Calculated properties

delafossite CuAlO$_2$ in No. 166, [1$\bar{1}$00] axis strained uniaxially by +3% by HSE06 hybrid DFT -> d$_{max}$ from O to its first coordination shell 1.949 Å
LaAgS in No. 129 by DFT (PBEsol) -> cell volume per atom 25.4 Å^3/atom
Co$_3$Ga$_2$In$_2$ in No. 166 by SOGGA -> DOS near E$_F$ (about ±0.2 eV) 0.868 states/eV per atom
ordered In$_{0.5}$Al$_{3.5}$NP$_3$ in No. 25, [010] axis strained uniaxially by -2.4% by r2SCAN meta-GGA -> d$_{max}$ from Al to its first coordination shell 2.387 Å, average lateral strain 0.654 %
CsScCdCl6 in P312 by HSE06 hybrid DFT -> computed lowest direct bandgap 5.209 eV
KLaTi$_2$O$_6$ in No. 123 by r2SCAN meta-GGA -> a 3.906 Å, c 7.839 Å, calculated density 5.133 g/cm3, average nearest-neighbor distance 2.101 Å
Pb$_2$FeTaO$_6$ in No. 25, [001] axis strained uniaxially by +2% by LAK (remark: not the ground state) -> largest single-site spin moment (m$_{max}$) 4.150 μ_B [experiment: unstrained Pb2FeTaO6 (alloy, R3m): ordered moment = 3.08 μB (for Fe, 10 K, neutron powder diffraction)]
ordered Rb$_{0.5}$Li$_{0.5}$HBrCl in No. 5, C2-ordered, unlike-pair fraction 22% by PET-MAD-S 1.6 (machine-learned potential) -> ΔE$_f$ -1.25 eV/atom
ordered HgS$_{0.25}$Se$_{0.5}$Te$_{0.25}$ in No. 160, +1.5% biaxial (10$\bar{1}$0) strain at constant perpendicular cell length by HSE06 hybrid DFT -> computed band gap 0.00 eV
COSe in No. 160, under biaxial strain of +4.5% in the (10$\bar{1}$0) plane by SevenNet-l3i5+D3(BJ) (machine-learned potential) -> frequency of the lowest Γ-point optical mode (negative values denote imaginary frequencies) 40.23 1/cm
GeSe$_2$ in No. 164 by DFT-LDA (remark: doubtful: it includes the strain energy of another functional's geometry) -> E − E(P41212) 3.56 meV/atom
ordered Hf$_{0.5}$Ti$_{0.5}$Fe$_2$ in No. 164 by optB86b-vdW+SOC (remark: doubtful) -> computed band gap 0.00 eV
AsInS2 in R3m by TPSSh -> cell volume per atom 22.8 Å^3/atom
In$_5$N$_3$As$_2$ in No. 5 by SG4 -> cell volume per atom 19.6 Å^3/atom
Zr4TiMg5 in P4/mmm, +2% biaxial strain in the (001) plane, other dimensions held by TASK -> DOS near E$_F$ (about ±0.2 eV) 0.554 states/eV per atom
ordered Ga$_{0.6}$Al$_{0.4}$P$_{0.2}$Sb$_{0.8}$ in No. 160, [11$\bar{2}$0] axis strained uniaxially by -2.4% by MACE-MPA-0 (machine-learned potential) -> cell volume per atom 27.8 Å^3/atom
AgMnS2 in R3m, on the lattice of AgMnSe2 by SCAN -> DOS near E$_F$ (about ±0.2 eV) 0.409 states/eV per atom, average band velocity magnitude at E$_F$ 2.920 10⁵ m/s, degree of spin polarisation around E$_F$ 100 %, largest single-site spin moment (m$_{max}$) 3.923 μ_B
NbPt$_3$ in No. 139, under biaxial strain of -1.2% in the (001) plane by DFT (PBEsol) -> average band velocity magnitude at E$_F$ 4.876 10⁵ m/s, elastic strain energy 5.632 meV/atom, mean in-plane stress σ$_∥$ (positive = tensile) -4.652 GPa
ZrTi$_2$Pt in No. 40 by DFT (PBEsol) -> DOS near E$_F$ (about ±0.2 eV) 1.242 states/eV per atom
C$_6$H$_4$F$_4$I$_2$N$_2$ in No. 2 by HSE06+D3 -> computed lowest direct bandgap 4.632 eV
BaAl$_4$O$_7$ in No. 15, [001] axis strained uniaxially by +1.2% by r2SCAN meta-GGA -> elastic strain energy 0.942 meV/atom, σ (uniaxial, tension positive) 2.024 GPa
Co$_5$NiGe$_4$ in No. 6 by DFT-LDA -> DOS near E$_F$ (about ±0.2 eV) 0.973 states/eV per atom, degree of spin polarisation around E$_F$ -19.08 %, largest single-site spin moment (m$_{max}$) 0.628 μ_B
Sc$_2$In$_3$Ga$_2$N$_7$ in No. 107, under 4 GPa by PET-OMat-S (machine-learned potential) -> cell volume per atom 11.6 Å^3/atom
Hf$_2$N$_2$Se in No. 194, under biaxial strain of +1.6% in the (0001) plane by PET-OMat-S (machine-learned potential) -> cell volume per atom 15.4 Å^3/atom